compound & space group & case & lab value & method & remark & result \\
\hline
Li$_3$Ni$_4$O$_8$Sb & C2/m, monoclinic & - & - & HSE & - & calculated smallest direct gap 3.28 eV \\
tetradymite Bi$_2$STe$_2$ & - & - & band gap = 0.22 eV (polycrystal, from the Seebeck coefficient against temperature) & HSE & - & calculated smallest direct gap 0.78 eV \\
Ba4MgSi2N6 & Fddd & - & - & HSE & - & calculated smallest direct gap 2.73 eV; calculated band gap including spin-orbit coupling 2.57 eV \\
S$_4$Sb$_2$Sr$_3$Te$_2$ & R$\bar{3}$m, rhombohedral & - & - & HSE & - & calculated smallest direct gap 1.27 eV \\
low-temperature monoclinic barium bismuthate & P2$_1$/c, monoclinic & - & BaBiO3 (orthorhombic): density = 7.88 g/cm³ & HSE & - & calculated smallest direct gap 2.07 eV; D$_{calc}$ 7.97 g/cm3; ΔE vs. competing phases -15 meV per atom \\
As$_2$K$_4$Se$_5$ & P2$_1$/c, monoclinic & - & - & HSE & - & calculated smallest direct gap 2.09 eV; calculated band gap including spin-orbit coupling 2.04 eV \\
Au$_4$Bi$_2$O$_5$ & Pnna, orthorhombic & - & - & B3LYP & - & calculated smallest direct gap 2.52 eV; D$_{calc}$ 10.33 g/cm3; ΔE vs. competing phases 72 meV per atom \\
CaTi4N6 & Cmcm & - & - & r2SCANh & - & calculated smallest direct gap 1.48 eV; D$_{calc}$ 4.52 g/cm3; ΔE vs. competing phases -9 meV per atom \\
rhombohedral potassium niobate & - & - & - & r²SCAN & - & calculated smallest direct gap 3.63 eV \\
LiAlTe2 & Pna21 & - & - & HSE & - & calculated smallest direct gap 3.30 eV; calculated band gap including spin-orbit coupling 2.87 eV; D$_{calc}$ 3.98 g/cm3; ΔE vs. competing phases -52 meV per atom \\
strontium aluminum fluoride & P2$_1$/c, monoclinic & - & - & HSE & - & calculated smallest direct gap 9.84 eV; calculated band gap including spin-orbit coupling 9.82 eV \\
Pb$_3$SnTe$_4$ & P4/mmm, tetragonal & - & - & HSEsol & - & calculated smallest direct gap 0.54 eV; D$_{calc}$ 7.93 g/cm3; ΔE vs. competing phases 6 meV per atom \\
O$_7$Pt$_2$Sc$_2$ & Fd$\bar{3}$m, cubic & - & - & HSE & - & calculated smallest direct gap 4.06 eV; calculated band gap including spin-orbit coupling 3.49 eV \\
AlCrMgS$_4$ & Imma, orthorhombic & - & - & HSE & - & calculated smallest direct gap 3.03 eV \\
Mn(IO3)2 & P21 & - & Mn(IO3)2 (hexagonal): density = 4.934 g/cm³ (single crystal, from lattice constants, X-ray diffraction) & HSE & - & calculated smallest direct gap 3.85 eV; D$_{calc}$ 4.63 g/cm3; ΔE vs. competing phases -20 meV per atom \\
Ba$_4$GeS$_8$Si & Pmc2$_1$, orthorhombic & - & - & HSE & - & calculated smallest direct gap 3.57 eV \\
cubic double perovskite barium zinc tungstate & - & - & - & HSE & - & calculated smallest direct gap 4.56 eV; calculated band gap including spin-orbit coupling 4.46 eV \\
Co$_3$Fe$_8$O$_{16}$Zn & Cm, monoclinic & - & - & r2SCAN+U & - & calculated smallest direct gap 1.76 eV \\
AsPSnZn & Cc, monoclinic & - & - & HSE & - & calculated smallest direct gap 1.21 eV; calculated band gap including spin-orbit coupling 1.15 eV \\
IrSbTe & P2$_1$3, cubic & - & - & HSE & - & calculated smallest direct gap 1.61 eV; calculated band gap including spin-orbit coupling 1.22 eV \\
BaO$_6$TeZr & P312, trigonal & - & - & HSE & - & calculated smallest direct gap 4.37 eV \\
Ga$_2$O$_{12}$Se$_4$Sr & P$\bar{1}$, triclinic & without spin polarization & - & HSE & - & calculated smallest direct gap 5.84 eV; D$_{calc}$ 4.61 g/cm3 \\
alpha-lithium praseodymium tungstate & - & - & - & HSE & 4f levels left out & calculated smallest direct gap 5.14 eV \\
AsIn$_2$Sb & P$\bar{4}$m2, tetragonal & - & InAs0.50Sb0.50 (alloy, zinc blende, F-43m): band gap = 0.11 eV (film, 5 K, magneto-infrared transmission) & HSE & - & calculated smallest direct gap 0.12 eV; calculated band gap including spin-orbit coupling 0.00 eV \\
Ga$_6$O$_{14}$Sr$_5$ & Cmc2$_1$, orthorhombic & - & - & HSE & - & calculated smallest direct gap 4.72 eV; calculated band gap including spin-orbit coupling 4.72 eV \\
AgCrSe2 & R3m & - & band gap = 0.5 eV (ordered layered phase, single crystal, optical conductivity from reflectivity); AgCrSe2 (R3m): smallest direct gap = 0.84 eV (film, 100 nm, optical absorption edge) & HSE & - & calculated smallest direct gap 1.93 eV; calculated band gap including spin-orbit coupling 1.10 eV \\
CaGeO3 & I41/a & - & - & HSE & - & calculated smallest direct gap 4.65 eV; calculated band gap including spin-orbit coupling 4.58 eV \\
Ba$_4$In$_2$S$_5$Te$_2$ & P4/mbm, tetragonal & - & - & HSE & - & calculated smallest direct gap 2.96 eV; calculated band gap including spin-orbit coupling 2.76 eV \\
MgFeGaO4 & P4122 & - & - & HSE & - & calculated smallest direct gap 3.38 eV \\
SrTb2Se4 & Pnma & - & - & HSE & 4f levels left out & calculated smallest direct gap 2.19 eV; calculated band gap including spin-orbit coupling 2.11 eV \\
Ag$_4$Hg$_3$Se$_9$Sn$_2$ & P1, triclinic & - & - & HSE & - & calculated smallest direct gap 0.79 eV; calculated band gap including spin-orbit coupling 0.74 eV \\
GeO$_5$Sr$_3$ & I4cm, tetragonal & - & - & HSE & - & calculated smallest direct gap 4.45 eV \\